## Zn(OH)2 (space group Cmc21)
r2SCAN+rVV10 results
mean atomic volume: 8.7 Å3/atom
experiment: Zn(OH)2 (P212121): volume 10.65 Å³/atom (50 K, diffraction)

## Y3BiO4I4 (space group P4mm)
r2SCAN+rVV10 results
mean atomic volume: 23.8 Å3/atom

## CsMgI3 (cesium magnesium iodide) (space group I4/mcm)
rev-vdW-DF2 results
mean atomic volume: 39.4 Å3/atom

## Y2CSe (space group R-3m)
DFT-r2SCAN results
mean atomic volume: 20.2 Å3/atom